DFT results

* MnN2Tb (P4/mmm): DFT (r2SCAN) (remark: 4f moments left out) largest atomic moment 2.73 μB, magnetisation 0.00 T, size of the spin polarisation at Fermi level 0.0 %, lead of parallel spins over the best other order -300 meV per magnetic atom
* CrF4Li3 (P4/mmm): r2SCAN+U (remark: the magnetic order is undecided) largest atomic moment 3.92 μB, magnetisation 0.03 T, size of the spin polarisation at Fermi level 55 %, lead of parallel spins over the best other order 0.0 meV per magnetic atom
* L12 InLa3: r2SCAN+rVV10 (remark: the magnetic order is undecided) largest atomic moment 0.14 μB, magnetisation 0.06 T, size of the spin polarisation at Fermi level 15 %, lead of parallel spins over the best other order 0.8 meV per magnetic atom
* orthorhombic perovskite F3NaV: r2SCAN+U largest atomic moment 2.27 μB, magnetisation 0.00 T, lead of parallel spins over the best other order -4 meV per magnetic atom
* B4CrY (Cmmm): DFT (r2SCAN) largest atomic moment 1.68 μB, magnetisation 0.00 T, size of the spin polarisation at Fermi level 0.0 %, lead of parallel spins over the best other order -235 meV per magnetic atom
* AlFeRh2 (Fm-3m): DFT (r2SCAN) largest atomic moment 3.44 μB, magnetisation 0.99 T, size of the spin polarisation at Fermi level 77 %, lead of parallel spins over the best other order 39 meV per magnetic atom
* CrSBr (F-43m): r2SCAN+rVV10 largest atomic moment 2.81 μB, magnetisation 0.53 T, lead of parallel spins over the best other order 1 meV per magnetic atom [experimental value: CrSBr (orthorhombic FeOCl-type, Pmmn): ordered moment = 3.09 μB (for Cr, 1.8 K, neutron powder diffraction); CrSBr (orthorhombic layered van der Waals, Pmmn): saturation moment per atom = 0.9167 μB (single crystal, in a saturating field, magnetization)]
* CdCuTaTi2 (I4mm): DFT (r2SCAN) largest atomic moment 0.63 μB, magnetisation 0.00 T, size of the spin polarisation at Fermi level 0.0 %, lead of parallel spins over the best other order -5 meV per magnetic atom
* Br2FMo (C2/m): rev-vdW-DF2 largest atomic moment 0.99 μB, magnetisation 0.00 T, lead of parallel spins over the best other order -148 meV per magnetic atom
* rutile palladium dioxide: DFT (r2SCAN) (remark: the magnetic order is undecided) largest atomic moment 0.05 μB, magnetisation 0.05 T, size of the spin polarisation at Fermi level 29 %, lead of parallel spins over the best other order 0.0 meV per magnetic atom
* CrMoO6Sr2 (Fm-3m): DFT (r2SCAN) largest atomic moment 2.19 μB, magnetisation 0.20 T, size of the spin polarisation at Fermi level 100 %, lead of parallel spins over the best other order 144 meV per magnetic atom
* Ra2NiCl6 (Fm-3m): r2SCAN+rVV10 largest atomic moment 1.58 μB, magnetisation 0.00 T, lead of parallel spins over the best other order -8 meV per magnetic atom
* Ce2HN3Ru (Immm): DFT (r2SCAN) (remark: the magnetic order is undecided) largest atomic moment 0.12 μB, magnetisation 0.05 T, size of the spin polarisation at Fermi level 29 %, lead of parallel spins over the best other order 0.0 meV per magnetic atom
* rhombohedral Cr2S3 (R-3): r2SCAN+rVV10 (remark: the magnetic order is undecided) largest atomic moment 2.63 μB, magnetisation 0.00 T, lead of parallel spins over the best other order -29 meV per magnetic atom [experimental value: ordered moment = 1.72 μB (β, for Cr, 4.2 K, Cr I site)]
* Ca2HgTe (Cmcm): DFT (r2SCAN) largest atomic moment 0.07 μB, magnetisation 0.05 T, size of the spin polarisation at Fermi level 13 %
* H2Pa (Fm-3m): DFT-PBEsol largest atomic moment 0.51 μB, magnetisation 0.30 T, size of the spin polarisation at Fermi level 81 %, lead of parallel spins over the best other order 16 meV per magnetic atom
* layered LiO2V: r2SCAN+U (remark: the magnetic order is undecided) largest atomic moment 1.48 μB, magnetisation 0.00 T
* Sr2La2Sb3 (I213): DFT (r2SCAN) largest atomic moment 0.22 μB, magnetisation 0.05 T, size of the spin polarisation at Fermi level 90 %, lead of parallel spins over the best other order 15.9 meV per magnetic atom
* ClCrSe (F-43m): r2SCAN+rVV10 largest atomic moment 2.95 μB, magnetisation 0.00 T, lead of parallel spins over the best other order -9 meV per magnetic atom
* BaPdRh (Imma): DFT (r2SCAN) (remark: the magnetic order is undecided) largest atomic moment 0.35 μB, magnetisation 0.07 T, size of the spin polarisation at Fermi level 10 %, lead of parallel spins over the best other order 3 meV per magnetic atom
* FeNi2P2 (C2/m): DFT (r2SCAN) largest atomic moment 2.79 μB, magnetisation 0.00 T, size of the spin polarisation at Fermi level 0.0 %, lead of parallel spins over the best other order -74 meV per magnetic atom
* Be3Tc (Pm-3m): DFT-PBE largest atomic moment 0.19 μB, magnetisation 0.07 T, size of the spin polarisation at Fermi level 52 %, lead of parallel spins over the best other order 3 meV per magnetic atom
* molybdenum trifluoride (MoF3) (R-3c): r2SCAN+U largest atomic moment 1.75 μB, magnetisation 0.00 T, lead of parallel spins over the best other order -12 meV per magnetic atom [experimental value: ordered moment = 3 μB (distorted ReO3 type, for Mo)]
* Cd2Y (I4/mmm): DFT-PBE largest atomic moment 0.14 μB, magnetisation 0.00 T, size of the spin polarisation at Fermi level 0.0 %, lead of parallel spins over the best other order -1 meV per magnetic atom
* GdH7MnRe (R3m): DFT (r2SCAN) largest atomic moment 6.94 μB, magnetisation 0.00 T, lead of parallel spins over the best other order -24 meV per magnetic atom
* Fe3PdPt2 (Cmmm): r2SCAN+rVV10 largest atomic moment 3.28 μB, magnetisation 1.51 T, size of the spin polarisation at Fermi level 57 %, lead of parallel spins over the best other order 45 meV per magnetic atom
* CoGaZr (P-62m): DFT (r2SCAN) largest atomic moment 0.98 μB, size of the spin polarisation at Fermi level 6 %
* Y4Ge2Sb (I-42d): DFT (r2SCAN) largest atomic moment 0.11 μB, magnetisation 0.06 T, size of the spin polarisation at Fermi level 72 %, lead of parallel spins over the best other order 7 meV per magnetic atom
* Ga2HfZr2 (P4/mbm): DFT (r2SCAN) (remark: the magnetic order is undecided) largest atomic moment 0.26 μB, magnetisation 0.13 T, size of the spin polarisation at Fermi level 20 %, lead of parallel spins over the best other order 2 meV per magnetic atom
* NbNi2P16Ti (P312): DFT (r2SCAN) largest atomic moment 0.54 μB, magnetisation 0.00 T, size of the spin polarisation at Fermi level 0.0 %, lead of parallel spins over the best other order -10.5 meV per magnetic atom
* Br6CrCs2Sn (P4/mmm): r2SCAN+rVV10 largest atomic moment 3.61 μB, magnetisation 0.14 T
* H2La3Si3 (Cmcm): r2SCAN+rVV10 (remark: the magnetic order is undecided) largest atomic moment 0.21 μB, magnetisation 0.05 T, size of the spin polarisation at Fermi level 7 %, lead of parallel spins over the best other order 0.3 meV per magnetic atom